DFT results

crystal	symmetry	system	theory	remark	result	expt.
Pt5Se6Te4	P3m1	Cl substituting for Se (site 4 of 6), 1 in 18	r2SCAN+D3(BJ)-ATM	-	N(E) within ~0.4 eV of EF 0.309 states/eV per atom	-
trigonal RuKTeO₆	P312	neutral Ruᵢ center, 27-site supercell	HSE06	not the ground state; doubtful	theoretical largest energy gap near the Fermi level 1.107 eV	-
MgAu7Al2	Fmmm	Zn substituting for Au (11-fold site), 1 in 21	HSE06	doubtful: it includes the strain energy of another functional's geometry	substitutional energy 0.3 eV	-
tetragonal AlAg₅	P4/mmm	neutral V_Ag center (site 3 of 3), 24-site supercell	r2SCAN	-	average outward displacement of the defect's nearest neighbors -0.026 Å; maximum change in position of a host atom 0.048 Å	-
orthorhombic Ga₂BN₃	Imm2	neutral Ga_N center (next to 1 B), 30-site supercell	sX-LDA	-	theoretical largest energy gap near the Fermi level 1.395 eV; theoretical energy separation between the highest filled and lowest empty states 1.395 eV	-
hexagonal Ti₂MgC	P6₃/mmc	(112̄0) face, 7.7-Å-thick slab	r2SCAN	-	N(E) within ~0.2 eV of EF 0.850 states/eV per atom	-
rhombohedral InZr₂C	R3̄m	-	PBEsol	-	N(E) within ~0.4 eV of EF 0.367 states/eV per atom	-
tetragonal Cu₄Au₅Ge	P4/mmm	(110) face, 6.6-Å-thick slab	PET-OMat-S (machine-learned potential)	-	surface formation energy 0.9 J m-2	-
MoRhCo2	P3m1	(11-20) surface, 5.3 Å film	SevenNet-l3i5 (machine-learned potential)	-	surface formation energy 2.3 J m-2	-
trigonal AlAgS₂	P3m1	-	PBEsol+D3(BJ)	-	theoretical largest energy gap near the Fermi level 1.756 eV; theoretical energy separation between the highest filled and lowest empty states 1.756 eV	AlAgS2 (I-42d): band gap = 3.13 eV (single crystal, room-temperature gap)
rhombohedral HfMgAs₂	R3̄m	(112̄0) face, 9.5-Å-thick slab	r2SCAN	-	⟨dNN⟩ 2.653 Å; film thickness (nucleus to nucleus) 8.059 Å; minimum atomic pair distance r_min 2.568 Å	-
tetragonal SnGa₄Zn₃Ba₂	P4̄m2	neutral V_Ga center (site 2 of 3), 30-site supercell	r2SCAN	-	N(E) within ~0.4 eV of EF 0.335 states/eV per atom	-
Ga₂PdBa₂	-	(001) film, thickness ≈ 11 Å, indices referred to the ordered cell, Cd substituted for the outermost Ga	MVS	doubtful: the run may have ended in a false, metastable or unconverged electronic or spin state	N(E) within ~0.2 eV of EF 0.771 states/eV per atom	-
tetragonal Al₂IrRu₃Ti₂	P4/mmm	neutral Ru_Ti center, 32-atom simulation cell, with respect to the elemental phases	PET-OMat-S (machine-learned potential)	-	formation energy E_f 2.6 eV	-
cubic Al₈Cu₃Ru	Pm3̄m	Cd_Al center, 1 of 32 replaced	r2SCAN+rVV10	-	substitutional energy 1.1 eV	-
tetragonal Co₂Mo₂W	I4mm	(100) face, 10.8-Å-thick slab	r2SCAN	-	surface formation energy 3.2 J m-2	-
orthorhombic Pd₃Rh₃ScY₅	Imm2	-	r2SCAN	-	E_f -0.9 eV atom⁻¹	-
HfCoGe	Pnma	(001) surface, 3.6 Å film	LDA	-	N(E) within ~0.2 eV of EF 0.771 states/eV per atom	-
monoclinic SnPb₂MgSe₂S₂	P2₁/m	-	PBEsol	-	atomic volume 25 Å³/atom	-
cubic IrMnMoSi	F4̄3m	(110) face, 8.4-Å-thick slab	r2SCAN	doubtful	N(E) within ~0.2 eV of EF 0.531 states/eV per atom; spin polarization near the Fermi level 22.23 %; largest on-site spin moment 3.691 Bohr magnetons	-
rhombohedral ZnRh₃Ca₂	R3̄m	Li_Zn center, 1 of 4 replaced	r2SCAN	-	substitutional energy 1.0 eV	-
AlPS4	C2/m	sheet, 3 layers	r2SCAN+D3(BJ)	-	harmonic average of the effective mass of holes over crystal directions 1.009 m0	-
Ga₂Pd₄LaCa	-	(11-20) film, t ≈ 9 Å, outermost Ca atoms replaced with Ba	r2SCAN	-	N(E) within ~0.2 eV of EF 0.575 states/eV per atom	-
orthorhombic In₄P₃Sb	Pmm2	neutral V_Sb center, 32-site supercell	r2SCAN+D3(BJ)-ATM	doubtful: the result may have an error that comes from the set-up or the analysis	largest on-site spin moment 0.071 Bohr magnetons	-
In3GaPSb3	R3m	-	r2SCAN	-	cell length a 4.447 Å; unit-cell parameter c 43.70 Å	-
cubic ZnPtHfMg	F4̄3m	neutral Nᵢ center, 32-atom simulation cell, with respect to the elemental phases	r2SCAN	-	formation energy E_f -0.6 eV	-
monoclinic MoW₃Ta₂N₆	Cm	neutral V_N center (next to 1 Ta and 5 W), 36-atom simulation cell, with respect to the elemental phases	PBEsol	-	formation energy E_f 0.6 eV	-
rhombohedral MnPbAgLiCl₆	R3	-	r2SCAN+rVV10	-	magnetic moment 0.5 Bohr magnetons per atom	-
tetragonal WZrO₄	I4₁/amd	Ta_Zr center, 1 of 4 replaced	LDA	doubtful: it includes the strain energy of another functional's geometry	substitutional energy 3.0 eV	-
monoclinic Sn₂In₂AgAu₇	C2/m	Sb_Sn center, 1 of 4 replaced	PBEsol	doubtful	N(E) within ~0.4 eV of EF 0.337 states/eV per atom	-
tetragonal Pd₆PtCr	P4/mmm	neutral V_Pd center (site 1 of 2), 32-site supercell	r2SCAN+rVV10	doubtful	net spin magnetization integrated over the cell 8.683 Bohr magnetons	-
cubic Al₂V₃C	P4₁32	N_C center, 1 of 4 replaced	LDA	-	N(E) within ~0.4 eV of EF 0.559 states/eV per atom	-